Simulation summary

Li7Lu3Cu2As6 [P-3m1] by r2SCAN => theoretical band gap Eg 0.15 eV
RbNaTl₂Te₄ [I422] by HSE06 => theoretical band gap Eg 0.52 eV
LiBa2B5O10 [P21/m] by DD-r2SCANH with spin-orbit coupling => theoretical band gap Eg 8.60 eV
AgInTe2 [I-42d] by HSEsol => theoretical band gap Eg 0.96 eV [lab value: band gap 0.96 eV (chalcopyrite)]
Na4SnO4 [P-1] by r2SCAN => theoretical band gap Eg 2.75 eV
Tm₃Pd₄Ge₄ [Immm] by r2SCAN (remark: 4f levels left out) => theoretical band gap Eg 0.00 eV
TiV2Ge3Sb3 [P4/nmm] by r2SCAN => theoretical band gap Eg 0.00 eV
AlRuO₄ [P-42₁m] by HSE06 => theoretical band gap Eg 1.48 eV
Re₅Os₃Pd₄ [P3m1] by r2SCAN => theoretical band gap Eg 0.00 eV
NaRhAs [Cmcm] by r2SCAN => theoretical band gap Eg 0.00 eV
CeRhZn [Pnma] by PBE => theoretical band gap Eg 0.00 eV
Cs4BiSbCl12 [R-3m] by HSE06 => theoretical band gap Eg 0.77 eV
Mg₅GeSb₂ [R-3m] by HSE06 => theoretical band gap Eg 0.56 eV
NaCa2Ta3O10 [I-4m2] by r2SCANh => theoretical band gap Eg 3.54 eV
CoVI₅ [P-1] by r2SCAN+U+rVV10 => theoretical band gap Eg 0.88 eV
NaLiSiS₃ [Pna2₁] by r2SCAN+rVV10 => theoretical band gap Eg 3.51 eV
otavite (cadmium carbonate) by DD-r2SCANH with spin-orbit coupling => theoretical band gap Eg 6.57 eV
WTeSe [Pm] by HSE06 => theoretical band gap Eg 1.32 eV
Li₃EuAg₂ [P6/mmm] by r2SCAN => theoretical band gap Eg 0.00 eV
PdSc₆I₁₀ [P-1] by HSE06 => theoretical band gap Eg 0.96 eV
V₃W₂Os₃ [P-4m2] by r2SCAN => theoretical band gap Eg 0.00 eV
TlVS₃ [P6₃mc] by HSE06 => theoretical band gap Eg 0.22 eV
NaLi₃Pt₂Bi₂ [R3m] by r2SCAN => theoretical band gap Eg 0.00 eV
defect chalcopyrite cadmium indium telluride by DD-r2SCANH with spin-orbit coupling => theoretical band gap Eg 1.61 eV [lab value: band gap 1.15 eV (293 K, indirect, unpolarized, optical absorption)]
CsRbTl₂F₆ [R3] by HSE06 => theoretical band gap Eg 3.69 eV
Mg₂CdBi₂ [P-3m1] by r2SCAN => theoretical band gap Eg 0.00 eV
Fe₃Co₅C [R3m] by r2SCAN => theoretical band gap Eg 0.00 eV
BeAl₂SiP₄ [Pc] by r2SCAN => theoretical band gap Eg 1.68 eV
Na₂Mg₂TeO₆ [C222₁] by HSE06 => theoretical band gap Eg 4.92 eV
Ba2CoNbO6 [Fm-3m] by r2SCAN => theoretical band gap Eg 1.37 eV
dolomite-type SrSn(BO₃)₂ by PBE => theoretical band gap Eg 3.63 eV
I-copper tungsten sulfide [I-42m] by HSEsol => theoretical band gap Eg 2.47 eV [lab value: optical gap 2.1 eV (roughly, at an unstated temperature, by diffuse reflectance, on a powder)]